Simulation summary

crystal, symmetry, functional, result, observed
Bi4Ti3O12, Aea2, r2SCAN+rVV10, "calculated smallest direct band-gap energy Eg,dir 2.97 eV", -
cubic CoO, Fm-3m, r2SCAN, "calculated smallest direct band-gap energy Eg,dir 1.41 eV", -
BN, P63/mmc, HSE06, "calculated smallest direct band-gap energy Eg,dir 6.11 eV; ρ 1.90 g cm⁻³; decomposition energy ΔEd (compound minus competing phases) -1208 meV/atom", "BN (hexagonal layered, P63/mmc): smallest direct gap = 6.36 eV (film, 300 K, photocurrent excitation spectroscopy); BN (phase not stated): density = 2.2 g/cm³ (vapour-deposited, anisotropic)"
Al2GeSe, P-4m2, HSE06, "calculated smallest direct band-gap energy Eg,dir 1.24 eV; calculated band gap including spin-orbit coupling 1.10 eV", -
lead copper oxide (PbCu2O3), Pmmn, r2SCAN+U+rVV10, "calculated smallest direct band-gap energy Eg,dir 1.39 eV", -
cesium strontium vanadium oxide (Cs2SrVO4), P21/m, r2SCAN+U, "calculated smallest direct band-gap energy Eg,dir 1.23 eV; calculated band gap including spin-orbit coupling 1.21 eV", -
BaSr3Zn4Sn19, R3m, HSE06, "calculated smallest direct band-gap energy Eg,dir 0.18 eV", -
indium titanium selenide (In2TiSe5), C2/m, r2SCAN, "calculated smallest direct band-gap energy Eg,dir 0.83 eV", -
AgAlSi2P4, Pmn21, HSE06+D3, "calculated smallest direct band-gap energy Eg,dir 1.54 eV; ρ 3.46 g cm⁻³; decomposition energy ΔEd (compound minus competing phases) 53 meV/atom", -
barium magnesium platinum oxide (BaMgPt2O6), P-31m, HSE06, "calculated smallest direct band-gap energy Eg,dir 4.12 eV", -
HgGa2GeAs4, I-42m, HSE06, "calculated smallest direct band-gap energy Eg,dir 0.43 eV; ρ 6.14 g cm⁻³", -
quaternary Heusler VMnCoAl, F-43m, HSE06, "calculated smallest direct band-gap energy Eg,dir 1.45 eV", -
ZnGaAsS, Pmm2, HSE06, "calculated smallest direct band-gap energy Eg,dir 1.69 eV", -
cesium cadmium phosphide (CsCdP), Cmce, HSE06, "calculated smallest direct band-gap energy Eg,dir 1.36 eV; calculated band gap including spin-orbit coupling 1.35 eV", -
Be2SiON2, I-4m2, HSE06, "calculated smallest direct band-gap energy Eg,dir 5.87 eV; ρ 3.20 g cm⁻³; decomposition energy ΔEd (compound minus competing phases) 32 meV/atom", -
cubic CdTe, F-43m, HSE06+D3, "calculated smallest direct band-gap energy Eg,dir 1.69 eV; ρ 5.96 g cm⁻³; decomposition energy ΔEd (compound minus competing phases) -250 meV/atom", "band gap = 1.56 eV (0 K), density = 5.85 g/cm³ (cubic)"
indium sulfide (InS), I4/mcm, HSE06, "calculated smallest direct band-gap energy Eg,dir 0.69 eV; calculated band gap including spin-orbit coupling 0.67 eV", "InS (orthorhombic, Pnnm): smallest direct gap = 2.58 eV (single crystal, 10 K, optical absorption), band gap = 1.9 eV"
K3Mo2O7Br, P63/mmc, HSE06, "calculated smallest direct band-gap energy Eg,dir 4.77 eV", -
YHS, P-6m2, HSE06, "calculated smallest direct band-gap energy Eg,dir 3.06 eV", -
ordered Cd0.5Zn0.5Te, I-42d, HSE06+D3, "calculated smallest direct band-gap energy Eg,dir 2.00 eV; calculated band gap including spin-orbit coupling 1.70 eV; ρ 5.93 g cm⁻³; decomposition energy ΔEd (compound minus competing phases) 4 meV/atom", -
nickel titanium oxide (NiTi2O5), C2/c, HSE06, "calculated smallest direct band-gap energy Eg,dir 3.75 eV", -
Hg4Sn23 intermetallic, I-43m, HSE06, "calculated smallest direct band-gap energy Eg,dir 1.24 eV", -
RhVO4, I41md, r2SCAN, "calculated smallest direct band-gap energy Eg,dir 0.39 eV", -
AgCd2GaSe2S2, Cm, HSE06, "calculated smallest direct band-gap energy Eg,dir 0.98 eV", -